When LiTaO2 (P63/mmc) is calculated with QSGW, the calculated VBM–CBM gap is 3.17 eV.
When orthorhombic Cd3TeS2 (Fdd2, no. 43) is calculated with phonons at Γ and the response to a field (r2SCAN+rVV10), the total (electronic + ionic) dielectric constant passed to AMSET is 9.8 and the effective polar optical phonon energy is 30 meV.
When trigonal Ge3N4 (P31c, no. 159) is calculated with G0W0@r2SCAN, before the exciton, the calculated G0W0 band gap without excitonic effects is 4.09 eV.
We ran Boltzmann equation in r2SCAN on monoclinic AgHgS (silver mercury sulfide) (C2/m, no. 12) and found that its off-diagonal share of the lattice thermal conductivity at 300 K from r2SCAN Boltzmann transport is 15.16 %, its lattice thermal conductivity anisotropy ratio κ_max/κ_min at 300 K (BTE, r2SCAN) is 2.98, its r2SCAN BTE phonon thermal conductivity κph in the direction of poorest heat conduction at 300 K is 0.42 W m-1 K-1, its r2SCAN Boltzmann-equation mean phonon linewidth relative to frequency at 300 K is 6.05 % and its orientationally averaged κ_lat at 300 K from r2SCAN is 0.736 W m-1 K-1.
When Ca2Hf7O16 (R-3) (gap: HSE06, wavelength: 589, thickness: 500) is calculated with r2SCAN with independent particles and HSE06's gap, the polarization anisotropy of the absorption onset is 0.02 eV, the optical absorption coefficient α at 589 nm is 0.00 per μm, the theoretical maximum solar cell efficiency for a film 500 nm thick is 0.0 %, the high-frequency dielectric constant ε∞ in the independent-particle approximation is 4.02 and the constringence is 47.9.
When monoclinic K2Sn2S5 (potassium tin sulfide) (C2/c, no. 15) is calculated with r2SCAN+rVV10, the V/N is 26.1 Å^3/atom.
When CoSn (P6/mmm) is calculated with r2SCAN, with independent particles, the 248 nm k value of the film is 2.66 and the thin-film refractive index (n) at λ = 248 nm is 2.24.
When orthorhombic TaNb12In3 intermetallic (Pmmm, no. 47) is calculated with r²SCAN, the formation energy per atom is -0.07 eV/atom.
We ran r²SCAN on a (100) slab of orthorhombic BaLa2O4 (barium lanthanum oxide) (Cmce, no. 64) and found that its ionisation energy is 4.53 eV.
We ran r2SCAN with independent particles and HSE06's gap, at 800 nm on tetragonal Cu2AlBSe4 (I-4, no. 82) (gap: HSE06, wavelength: 800, thickness: 500) and found that its index of refraction at λ = 800 nm (if hν is below the direct bandgap) is 2.749 and its refractive-index anisotropy Δn at 800 nm (when below the direct energy gap) is 0.012.
When Ga2SeS (P-3m1) is calculated with r2SCAN+rVV10, the G is 21 GPa and the E is 53 GPa.
When orthorhombic La2MnO2Se2(130) surface (Cmc21, no. 36) is calculated with r²SCAN, the surface energy σ is 0.74 J/m2.
When Bi5Ru2O12 (C2/m) is calculated with r2SCAN+DMFT at 600 K, the change in resistivity ρ on lowering the assumed scattering rate from Γ to Γ/10 is 4 %, the electronic contribution to the thermal conductivity of the paramagnetic phase at 600 K (DMFT) is 0.6 W m-1 K-1 and the S²σ (paramagnetic, DMFT, T = 600 K) is 0.5 μW/(cm K²).
When monoclinic Sc2WC2 (scandium tungsten carbide) (C2/c, no. 15) is calculated with r²SCAN, the ρ_calc is 7.07 g/cm³, the decomposition energy (negative if stable) is -37 meV per atom, the atomisation energy per atom is 6.82 eV/atom and the D(EF) is 0.39 per eV per atom.
We ran r²SCAN on orthorhombic ReNi2 intermetallic (Immm, no. 71) and found that its spin polarization of the current (negative for minority spin) is 0.00 %, its minimum directional plasma frequency is 2.69 eV, its maximum plasma frequency over all directions is 6.56 eV, its ρλ figure of merit is 13.7 10⁻¹⁶ Ω m², its product of bulk resistivity and mean free path along the most favourable axis is 7.3 10⁻¹⁶ Ω m² and its ρλ along the worst axis is 32.9 10⁻¹⁶ Ω m².
In experiments on Sb2SeS2 (alloy, Pnma), the band gap is 1.42 eV (film, optical transmission). When monoclinic Sb2SeS2 (P21/m, no. 11) (without spin polarization) is calculated with HSE06+D3, the calculated VBM–CBM gap is 0.79 eV.
We ran strained cells' stresses (r2SCAN+rVV10) on RhTe6Br3 (R-3c) and found that its longitudinal modulus CL as entered in AMSET is 36 GPa.
We ran r2SCAN, quasi-harmonic to first order on rhombohedral MgHf3N4 (magnesium hafnium nitride) (R-3m, no. 166) and found that its mean linear thermal expansion coefficient at 300 K from r2SCAN is 8.1 ppm/K, its average linear thermal expansion coefficient from 300 to 1000 K calculated with r2SCAN is 9.39 ppm/K, its Grüneisen γ (300 K, r²SCAN) is 1.92 and its thermal pressure coefficient αK_T at 300 K calculated with r²SCAN is 5.49 MPa/K.
When tetragonal Mg2SnSiP4 (I-4, no. 82) is calculated with r²SCAN, the κ_lat along the a axis at 300 K from the phonon Boltzmann equation in r2SCAN is 17.04 W m-1 K-1, the component of the lattice thermal conductivity tensor along b at 300 K (DFT-r2SCAN, BTE) is 17.04 W m-1 K-1, the κL along c at 300 K (r2SCAN-BTE) is 16.68 W m-1 K-1, the phonon mean free path at 50% cumulative lattice thermal conductivity at 300 K (BTE, r2SCAN) is 225.7 nm, the isotropic average of the lattice thermal conductivity tensor at 300 K without isotopic disorder (phonon Boltzmann equation, r2SCAN meta-GGA) is 17.75 W m-1 K-1 and the Γ_4ph/Γ_total of heat-carrying phonons at 300 K (r2SCAN, BTE) is 5.8 %.
We ran PBE0 on tetragonal Li2BaPbO4 (lithium barium lead oxide) (I-42m, no. 121) and found that its calculated lowest direct bandgap is 3.95 eV, its ρ_calc is 6.07 g/cm³ and its decomposition energy (negative if stable) is 41 meV per atom.
We ran r2SCAN+D4 on rhombohedral Sb4SeS2 (R-3m, no. 166) and found that its V/N is 27.2 Å^3/atom.
We ran r²SCAN on monoclinic Cs2N2F (C2/m, no. 12) and found that its maximum zone-center phonon frequency without the nonanalytic correction is 1899 cm⁻¹, its frequency of the lowest-lying optical mode is 50 cm⁻¹ and its root-mean-square vibrational frequency is 508 cm⁻¹.
When the (10-1) surface of CsO3 (P21/c) is calculated with r²SCAN, the ionisation energy is 4.61 eV.
We ran r²SCAN on rhombohedral BiZnO3 (bismuth zinc oxide) (R3, no. 146) and found that its κ_lat along the a axis at 300 K from the phonon Boltzmann equation in r2SCAN is 2.04 W m-1 K-1, its component of the lattice thermal conductivity tensor along b at 300 K (DFT-r2SCAN, BTE) is 2.04 W m-1 K-1, its κL along c at 300 K (r2SCAN-BTE) is 1.90 W m-1 K-1, its phonon mean free path at 50% cumulative lattice thermal conductivity at 300 K (BTE, r2SCAN) is 23.5 nm, its isotropic average of the lattice thermal conductivity tensor at 300 K without isotopic disorder (phonon Boltzmann equation, r2SCAN meta-GGA) is 1.99 W m-1 K-1 and its Γ_4ph/Γ_total of heat-carrying phonons at 300 K (r2SCAN, BTE) is 10.8 %.